Simulation summary

compound, symmetry, case, method, calculated smallest direct gap [eV], measured
PtCs2I6, Fm-3m, constrained to the Rb2PtI6 lattice, DFT (r2SCAN), 0.647, "unstrained PtCs2I6 (Fm-3m): optical gap 1.3 eV (powder, UV-vis-NIR with integrating sphere)"
ordered ZrBr1.5Cl2.5, P1, -2% biaxial strain parallel to (001), DFT-LDA, 2.968, -